Simulation summary

[HSE06] gamma-Ge3N4 (space group Fd-3m): calculated band gap = 3.48 eV
[HSE06] Al3BN4 (space group Cm): calculated band gap = 5.29 eV
[HSE06] cuspidine-type Ga2La4O9: calculated band gap = 5.37 eV
[HSE06] HgPt2Se3 (space group P-3m1): calculated band gap = 0.00 eV
[HSE06] RhSiS3 (space group R-3): calculated band gap = 1.71 eV
[HSE06] SrPt7S8O32 (space group P-1): calculated band gap = 3.60 eV
[HSE06] ZnNb3N (space group Cmcm): calculated band gap = 0.00 eV
[HSE06] Ga2CuAgO4 (space group P-6m2): calculated band gap = 1.64 eV
[r²SCAN] BiAuK2 (space group Cmcm): calculated band gap = 1.23 eV
[r²SCAN] ErPdAl (space group Pnma) (remark: 4f levels left out): calculated band gap = 0.00 eV
[HSE06] CdPb2O2Cl2 (space group C2/m): calculated band gap = 3.35 eV
[r²SCAN+rVV10] PdNbTi2 (space group Fm-3m): calculated band gap = 0.00 eV
[HSE06 with spin-orbit coupling] AgZnGaSe3 (space group Cm): calculated band gap = 1.14 eV
[r²SCAN] t-Bi2Pt: calculated band gap = 0.00 eV; vs experimental value: band gap = 0 eV (trigonal layered, metallic, no gap)
[HSE06] CsHg4Ga5Se12 (space group P1): calculated band gap = 1.76 eV
[r²SCAN+rVV10] Zr3HfBN3 (space group Pm-3m): calculated band gap = 0.00 eV